HfPd$_6$Zn$_5$ (Cmmm, #65) by HSE06 hybrid DFT (remark: doubtful: it includes the strain energy of another functional's geometry) => formation energy -0.74 eV/atom
Ti$_2$BiSb (P2$_1$, #4) by vdW-DF-C09 (remark: doubtful: it includes the strain energy of another functional's geometry) => formation energy -0.34 eV/atom
ordered AgTe$_{0.5}$S$_{0.5}$ (Cmc2$_1$, #36), neutral $\mathrm{H_{i}}$ defect, calculated in a cell of 32 atoms by r²SCAN+D4 => density of states within about 0.4 eV of the Fermi level 0.169 states/eV per atom
monoclinic yttrium niobate, $\mathrm{Se_{Nb}}$ defect, 1 out of 4 by DSH => calculated widest gap near the Fermi level 3.438 eV, calculated gap between filled and empty levels 3.438 eV, net spin moment of the cell 1 μB, largest spin moment on one atom 0.307 μB; vs expt.: undoped YNbO4 (monoclinic fergusonite, C2/c): band gap 4.55 eV (powder, UV-vis diffuse reflectance)
KPO$_2$H$_2$ (C2/c, #15), $\mathrm{Ge_{P}}$ defect, 1 out of 4 by DFT-LDA => net spin moment of the cell 1 μB, largest spin moment on one atom 0.240 μB
BaSnO$_3$ (barium tin oxide) (R-3, #148), neutral $\mathrm{Vac_{Ba}}$ defect, calculated in a cell of 40 atoms by OFR2 => calculated widest gap near the Fermi level 2.647 eV, calculated gap between filled and empty levels 0.000 eV; vs expt.: undoped BaSnO3 (perovskite, Pm-3m): band gap 3.1 eV
Ti4AuGaC2 (P-6m2), (11-20) surface, 7.6 Å film by AM05 => density of states within about 0.2 eV of the Fermi level 0.689 states/eV per atom
ordered HfSe$_{1.5}$Te$_{0.5}$ (P3m1, #156), neutral $\mathrm{Vac_{Se}}$ defect (site 4 of 6), pure-element reservoirs, 36-atom supercell by MACE-MPA-0 (machine-learned potential) (remark: doubtful: it includes the strain energy of another functional's geometry) => formation energy 3.19 eV